Crystal, Symmetry, System, experiment, Method, Remark, High-frequency relative permittivity
cubic spinel cadmium chromite, -, -, "electronic permittivity 4.6 (cubic spinel, single crystal, infrared reflectivity fit)", PBE+D3, -, 6.15
chalcopyrite ZnSiAs2, I-42d, -, electronic permittivity 10.475 (along c), r2SCANh, -, 10.2
MgGa2S4, C2/c, on the r2SCAN structure, -, r2SCAN with independent particles and G0W0's gap, -, 4.88
wurtzite BeO, P63mc, -, electronic permittivity 2.9 (square of refractive index), r2SCAN0, -, 2.85
scheelite-type CaMoO4, I41/a, -, -, PBE0, -, 3.48
rocksalt barium sulfide, -, -, electronic permittivity 4.5 (rock-salt), HSEsol, -, 4.40
B3 aluminum antimonide, -, on the r2SCAN+D4 structure, electronic permittivity 10.24, r2SCAN, -, 10.1
hambergite (Be2(BO3)(OH)), -, -, -, HSE06+D3, -, 2.51
cubic cadmium fluoride, -, -, electronic permittivity 2.4, RPBE, -, 2.81
zincblende aluminum phosphide, -, -, electronic permittivity 7.4 (cubic), HSEsol, -, 7.31
Ba2GdNbO6, I4/m, -, -, HSE06, -, 4.26
cubic double perovskite barium zinc tungstate, -, -, -, PBE+D3, -, 4.92
rocksalt lithium bromide, -, -, electronic permittivity 3.16 (293 K), PBE+D3, -, 3.54
CdCl2-type nickel iodide, -, -, -, revPBE, it relaxed far from the starting structure, 5.19
chalcopyrite AgInSe2, I-42d, on the r2SCAN+rVV10 structure, electronic permittivity 7.2 (chalcopyrite), r2SCAN+rVV10 with independent particles and r2SCAN+rVV10's gap, -, 8.90
alpha-antimony telluride, -, on the r2SCAN+rVV10 structure, electronic permittivity 32.5 (along c), r2SCAN+rVV10 with independent particles and HSE06's gap, -, 38.4
barium tetratitanate, Pmmn, on the r2SCAN+rVV10 structure, -, r2SCAN, -, 5.22
barium holmium zinc oxide BaHo2ZnO5, Pnma, -, -, PBE0, -, 3.98
zinc gallate spinel, -, -, "electronic permittivity 3.78 (single crystal, infrared ellipsometry)", PBEsol, -, 4.25
alpha-lithium iodate, -, -, "electronic permittivity 3.61 (in the basal plane, measured optical dielectric tensor)", revPBE, -, 3.18
alpha-niobium dioxide, -, -, "electronic permittivity 7.2 (low-temperature phase (distorted rutile), in the basal plane, 298 K, IR reflectance oscillator fit)", r2SCANh, -, 7.48
barium manganite, P63mc, on the r2SCAN+D3 structure, -, HSE06, on the structure from r²SCAN+D3, 4.56
BaTm2CuO5, Pnma, -, -, HSE06, -, 4.17
lead(II) oxide, P4/nmm, -, -, PBE0, -, 4.89